{"compound": "chalcopyrite CdP₂Sn", "space_group": "I-42d, No. 122", "measured": "band gap = 1.17 eV", "method": "B3LYP", "calculated least direct gap [eV]": 1.09}
{"compound": "Ba₂O₁₁Te₂V₂", "space_group": "P2₁/m, No. 11", "method": "GGA-PBE", "calculated least direct gap [eV]": 3.25}
{"compound": "marcasite FeTe2", "space_group": "Pnnm", "system": "on the r2SCAN structure", "method": "DD-RSH-CAM with spin-orbit coupling", "calculated least direct gap [eV]": 1.38}
{"compound": "MgO", "measured": "band gap = 8.0 eV (rock-salt, approximate value)", "method": "vdW-DF-cx", "calculated least direct gap [eV]": 4.72}
{"compound": "chalcanthite (CuSO₄·5H₂O)", "method": "B3LYP", "calculated least direct gap [eV]": 4.09}
{"compound": "normal spinel Al₂MgO₄", "system": "r²SCAN-relaxed geometry", "method": "LC-ωPBE", "calculated least direct gap [eV]": 12.85}
{"compound": "K2Mo3O10", "space_group": "C2/c", "method": "PBE0", "calculated least direct gap [eV]": 5.81}
{"compound": "antifluorite Rb2O", "space_group": "Fm-3m", "method": "vdW-DF2", "calculated least direct gap [eV]": 1.54}
{"compound": "NaCl-type CsF", "method": "RPBE", "calculated least direct gap [eV]": 5.38}
{"compound": "Na2Be4(B2O5)(BO3)2", "space_group": "P1", "method": "HSE06+D3", "calculated least direct gap [eV]": 6.95}
{"compound": "tetragonal BiBrO", "space_group": "P4/nmm, No. 129", "measured": "smallest direct gap = 3.0 eV (293 K, optical absorption)", "method": "HSE06, corrected for spin-orbit coupling", "calculated least direct gap [eV]": 3.29}
{"compound": "Li₂MoO₆Te", "space_group": "P2₁/c, No. 14", "method": "r2SCAN+rVV10, corrected for spin-orbit coupling", "calculated least direct gap [eV]": 3.38}
{"compound": "GeIn₂Li₂Se₆", "space_group": "Cc, No. 9", "measured": "band gap = 2.3 eV", "method": "HSE06+D3", "calculated least direct gap [eV]": 2.09}
{"compound": "KAg11V4O16", "space_group": "Pbca", "system": "on the r2SCAN structure", "method": "mBJ", "calculated least direct gap [eV]": 1.97}
{"compound": "Cl₅Hg₇InS₆", "space_group": "P-1, No. 2", "method": "r2SCAN0", "calculated least direct gap [eV]": 3.48}
{"compound": "GaKSe₄Sn", "space_group": "I222, No. 23", "system": "after r2SCAN+rVV10 structural relaxation", "measured": "GaKSe4Sn (γ, cubic, Pa-3): band gap = 2.1 eV", "method": "CAM-B3LYP", "calculated least direct gap [eV]": 5.37}